Simulation summary

Formula, Symmetry, System, Method, Remark, Result, experiment
orthorhombic Ba2Ta2O7, Imma, -, r2SCAN+D3(BJ), -, cell volume per atom 14.7 Å³ per atom, -
ZnTlAlSe3Te, P1, -, HSE06 hybrid DFT, -, calculated VBM–CBM gap 1.30 eV, -
MnS2, R-3m, -, r2SCAN+rVV10, -, lowest zone-center optical phonon frequency (negative if imaginary) 262.9 cm^-1, -
orthorhombic zirconium diselenide (ZrSe2), Pbca, -, DFT (PBEsol), -, calculated VBM–CBM gap 0.40 eV, "ZrSe2 (C6 (CdI2 type), P-3m1): optical gap = 1.2 eV (298 K)"
tetragonal WZnAl2, I-4m2, -, DFT (PBEsol), -, lowest zone-center optical phonon frequency (negative if imaginary) 136.6 cm^-1, -
orthorhombic Mg2SnZnO4, Pmm2, -, rVV10, -, cell volume per atom 12.4 Å³ per atom, -
A15 tungsten, -, (110) in-plane biaxial strain of -2.4%, r2SCAN meta-GGA, -, ρ 19.43 g/cc; ⟨dNN⟩ 2.571 Å; shortest bond length from W to its first coordination sphere 2.466 Å; d_max from W to its first coordination shell 3.127 Å; strain along the (110) plane normal 2.288 %, "unstrained W (β (A15, Cr3Si type), Pm-3n): density = 19.1 g/cm³ (pycnometric)"
tetragonal cadmium sulfide (CdS), P42/mnm, "-3.6% uniaxial deformation along [110], cell otherwise fixed", DD-r2SCANH+SOC, -, calculated VBM–CBM gap 2.87 eV, unstrained CdS (P63mc): band gap = 2.42 eV
rhombohedral Sc2SbTe, R-3m, -, AM05, -, cell volume per atom 24.6 Å³ per atom, -
Cs2Be2PAs, P-6m2, -, PET-OMat-S (machine-learned potential), -, formation energy per atom -0.32 eV/atom, -
tetragonal WPd4, I4/m, -, r2SCAN+SOC, -, cell volume per atom 14.8 Å³ per atom, -
Ti4TaV3C4, R3m, -, PET-OMAD-S (machine-learned potential), -, cell volume per atom 12.2 Å³ per atom, -
tetragonal Ta2ZnAl, I4/mmm, cell parameters taken from Ta2AuAl, SCAN, -, density of states N(E) averaged over approximately EF ± 0.2 eV 0.409 states/eV per atom, -
tetragonal Pt2HfGe2, I4/mmm, -, r2SCAN meta-GGA, -, formation energy per atom -0.41 eV/atom, -
Ga6P3Sb2As, Cm, -, HSE06 hybrid DFT, -, calculated VBM–CBM gap 1.00 eV, -
cubic PtCuAgSb, F-43m, -, HSE06 hybrid DFT, -, formation energy per atom -0.14 eV/atom, -
orthorhombic Cd2HgS2Te, Imm2, -, MVS, -, calculated minimum direct band gap 1.328 eV, -
monoclinic Mo10AlSn, C2/m, -, LDA (VWN)+SOC, -, density of states N(E) averaged over approximately EF ± 0.4 eV 0.860 states/eV per atom, -
hexagonal NbCu, P63/mmc, -, PET-MAD-S 1.6 (machine-learned potential), doubtful: it relaxed to a cell whose proportions differ from the given one's by over 8%, C44 73.18 GPa; Poisson's ratio νH in the Hill approximation 0.388; polycrystalline longitudinal sound velocity 4.905 km s⁻¹; vt (polycrystal) 2.099 km s⁻¹; θD^el 277.8 K, -
L12 VPd3, -, -, SCAN, -, density of states N(E) averaged over approximately EF ± 0.4 eV 1.085 states/eV per atom; spin polarization ratio near the Fermi energy 69.22 %; max. atomic spin moment ms 1.675 Bohr magnetons, -
tetragonal In2SbBi, I-42d, -, r2SCAN meta-GGA, -, lattice parameter along the a axis 6.656 Å; lattice parameter c 13.30 Å; ρ 6.314 g/cc; ⟨dNN⟩ 2.865 Å, -
monoclinic ordered InP0.8Sb0.2, Cm, +1% uniaxial strain parallel to [100], r2SCAN meta-GGA, -, strain energy 0.836 meV atom⁻¹; uniaxial stress σ (positive in tension) 0.976 GPa, -
trigonal SnSiC, P-3m1, -, MS1, -, cell volume per atom 18.0 Å³ per atom, -
tetragonal Cu2PtIn, I4/mmm, -, r2SCAN meta-GGA, -, "density of states N(E) averaged over approximately EF ± 0.2 eV 0.327 states/eV per atom; Fermi-surface average of vF 10.56 10⁵ m/s; free-carrier plasma energy averaged over all directions 8.100 eV; ωp (basal plane) 8.066 eV; bulk resistivity × MFP, directional mean 7.981 10⁻¹⁶ Ω m²; ρλ figure of merit for basal-plane transport 8.304 10⁻¹⁶ Ω m²", -
triclinic Na2AsPS4, P1, "+2% uniaxial deformation along [001], cell otherwise fixed", r2SCAN meta-GGA, -, static dielectric constant 7.4, -
rhombohedral Zn2Sc3InO8, R-3m, -, WC, doubtful: it includes the strain energy of another functional's geometry, formation energy per atom -2.61 eV/atom, -
monoclinic FeAsTe, P21/c, -3% uniaxial strain parallel to [010], DFT (PBEsol), without LO-TO splitting, top zone-centre optical mode 346 cm^-1, -
tetragonal LaHf2In3, P4/mmm, -, optB88-vdW, -, density of states N(E) averaged over approximately EF ± 0.2 eV 0.764 states/eV per atom, -
In2NAs, P3m1, -, AM05, -, cell volume per atom 21.4 Å³ per atom, -
orthorhombic CaLaNiCu, Amm2, -1.5% uniaxial strain parallel to [001], r2SCAN meta-GGA, -, d_max from Ni to its first coordination shell 2.524 Å; mean transverse normal strain 0.488 %, -
tetragonal BaPtIn3, I4mm, -, r2SCAN+D3(BJ), -, cell volume per atom 26.6 Å³ per atom, -
Cd3PbS4, Pm-3m, -, r2SCAN meta-GGA, doubtful: the cell and its end members may not have kept one structure, mixing enthalpy with respect to Fm-3m PbS and Fm-3m CdS 64.20 meV atom⁻¹, -